First-principles data

formula, space group, system, method, V/N [Å^3/atom], observed
S8TaTi2V, "Cmm2, #35", -, PBEsol, 19, -
hexagonal close-packed rhodium, -, -, PET-OMAD-S (machine-learned potential), 13, Rh (Fm-3m): volume 13.75 Å³/atom (diffraction)
ordered Ga0.75Al0.25P0.25As0.75, "Amm2, #38", -0.8% uniaxial strain along [010], PET-OMAD-S (machine-learned potential), 22, -
Ni2Cu3Al3, P-6m2, -, EAM (force field), 14, -
FeRu, "Pm-3m, #221", -1% biaxial strain in the (001) plane, PBEsol, 12, -
B3Cr2W, "Amm2, #38", -, PET-OMat-S (machine-learned potential), 9, -
Cd4Te3Se, P-43m, +0.5% biaxial strain in the (111) plane, SevenNet-l3i5 (machine-learned potential), 35, -
CoCsF4Li, "P4/mmm, #123", at 3 GPa, PBE, 16, -
GaBN2, P-62m, at 0.5 GPa, rev-vdW-DF2, 11, -
ordered TiSnS3.5Se0.5, "P3m1, #156", -0.8% uniaxial strain along [1-100], PBE+D3(BJ), 21, -
GePb3, "P2/m, #10", -, LDA, 27, -
AgCuMnO3, Pnna, -, PBE+U, 12, -
O5SbTa, "I4mm, #107", at 5 GPa, PBEsol, 18, -
AgHf2, "I4/mmm, #139", at 6 GPa, MACE-MPA-0 (machine-learned potential), 20, -
hafnium carbide, "P-6m2, #187", -, PBE, 13, -
Pt2GeSi, Pmc21, -, PET-OMat-S (machine-learned potential), 16, -
sodium triselenide, "Cmc21, #36", -, PBE+D3, 24, -
IPZn2, "P3m1, #156", -, PBEsol, 25, -
InMo4Se8, "F-43m, #216", -1.5% uniaxial strain along [110], PBEsol, 21, -
TiW6, "Fmmm, #69", +1.2% biaxial strain in the (001) plane, EAM (force field), 16, -
barium disilicide, "P6/mmm, #191", -, PW91, 26, volume 26.87 Å³/atom (diffraction)
ZnCl2, Pna21, -0.8% uniaxial strain along [010], PBEsol, 25, unstrained ZnCl2 (P21/c): volume 25.33 Å³/atom (diffraction)
CoKO4V, "Pnma, #62", -, PBE+U, 15, -
Cr2AgO4, Fd-3m, -, PBE+U, 12, -